When cubic Ca4Fe6O13 in I-43m is calculated with r²SCAN+U, the formation energy from the elements is -2.20 eV per atom.
When Zr2CN in R-3m is calculated with GGA-PBE, the modulus of rigidity (G) is 170 GPa and the elastic modulus is 412 GPa.
We ran r²SCAN on tetragonal EuFe2Si2 in I4/mmm and found that its crystal density is 6.57 g/cm³, its atomization energy per atom is 4.55 eV per atom and its DOS at E_F is 0.75 per eV per atom.
When K2CrCl4 in P-1 is calculated with r²SCAN+rVV10, the theoretical direct band gap is 2.10 eV.
When hexagonal RbSbSn in P6_3mc is calculated with DD-RSH-CAM with spin-orbit coupling, the theoretical E_g is 0.68 eV.
When monoclinic Cs3O4P in P2_1/m is calculated with r²SCAN, the formation energy from the elements is -2.34 eV per atom. In the lab, Cs3O4P (Pnma) shows a formation enthalpy of -1909 kJ/mol, or -2.473 eV/atom (298 K).
When Cs2PbTa2O7 in R-3m is calculated with DD-r²SCANH with spin-orbit coupling, the theoretical E_g is 6.31 eV.
When TiFeCoSi in F-43m is calculated with r²SCAN, the net magnetic moment μ is 0.00 μB/atom. Measurements on it find a saturation moment per atom of 0.3108 μB (magnetometry).
We ran r²SCAN on cubic PbPtTi in F-43m and found that its crystal density is 11.99 g/cm³, its energy relative to the most stable decomposition products is 49 meV/atom and its atomization energy per atom is 5.00 eV per atom.
We ran diffusion Monte Carlo on cohesion (with LDA's fixed nodes) on CsSbBr6 in R-3 and found that its DMC cohesive energy is 2.43 eV per atom.
We ran r²SCAN+rVV10 on trigonal C4Ca3N8Tl2 in P-3m1 and found that its average volume per atom is 16.1 Å^3/atom.
When orthorhombic BaNPt in Cmcm is calculated with r²SCAN+rVV10, the formation energy from the elements is -0.63 eV per atom.
We ran r²SCAN on orthorhombic CdPt3 in Cmmm and found that its formation energy from the elements is -0.24 eV per atom.
When cubic Cr2OsSi in F-43m is calculated with r²SCAN, the theoretical E_g is 0.00 eV.
When cubic BIr6Zr2 in Fm-3m is calculated with GGA-PBE, the bulk modulus is 272 GPa.
When orthorhombic CuF2 in Pna2_1 is calculated with r²SCAN+rVV10, the highest magnetic moment on any atom is 0.74 μ_B, the spontaneous magnetization is 0.00 T and the energy of the lowest non-ferromagnetic order relative to the ferromagnetic state is -23 meV per magnetic atom. Measurements on CuF2 (P21/c) find an ordered moment of 0.75 μB (for Cu, at 1.9 K, by neutron diffraction, on a powder).